Calculated properties

compound; theory; remark; result; experiment
NaCl-type BaS; GLLB-SC; -; computed bandgap 4.35 eV; optical gap = 3.88 eV (at an unstated temperature)
LiNbO3-type GaFeO₃; DFT (PBEsol); "not the ground state; doubtful"; formation energy from the elements -1.51 eV/atom; -